{"compound": "Mn₂P", "space_group": "P4/nmm, no. 129", "method": "optB88-vdW+SOC", "remark": "not the ground state", "total magnetic moment per atom [Bohr magnetons per atom]": 1.52}
{"compound": "CsF₆Os", "space_group": "R3̄, no. 148", "system": "under uniaxial strain of -1.5% in the [11̄00] direction", "method": "DFT (LDA)", "total magnetic moment per atom [Bohr magnetons per atom]": 0.38}
{"compound": "As₂Fe₂O₇", "space_group": "C2/m, no. 12", "method": "optB86b-vdW", "total magnetic moment per atom [Bohr magnetons per atom]": 0.73}
{"compound": "Ni₈Sn", "space_group": "I4/mmm, no. 139", "method": "r2SCAN+rVV10", "total magnetic moment per atom [Bohr magnetons per atom]": 0.45}
{"compound": "Ni3In", "space_group": "Pm-3m", "system": "+2.4% uniaxial strain along [001]", "method": "WC", "total magnetic moment per atom [Bohr magnetons per atom]": 0.17}
{"compound": "F₂Fe₂OPb₂S₂", "space_group": "I4/mmm, no. 139", "method": "DFT-r2SCAN", "total magnetic moment per atom [Bohr magnetons per atom]": 0.89}
{"compound": "Mn₂PtW", "space_group": "P4/mmm, no. 123", "system": "under uniaxial strain of +1.6% in the [110] direction", "method": "DFT-PBEsol", "total magnetic moment per atom [Bohr magnetons per atom]": 0.48}
{"compound": "cubic BaFeO3", "space_group": "Pm-3m", "system": "+2.4% biaxial strain in the (111) plane, other dimensions held", "method": "r2SCAN+SOC", "total magnetic moment per atom [Bohr magnetons per atom]": 0.80, "measured": "unstrained BaFeO3 (cubic perovskite, Pm-3m): saturation moment per atom 0.7 μB (powder, in a saturating field, magnetisation)"}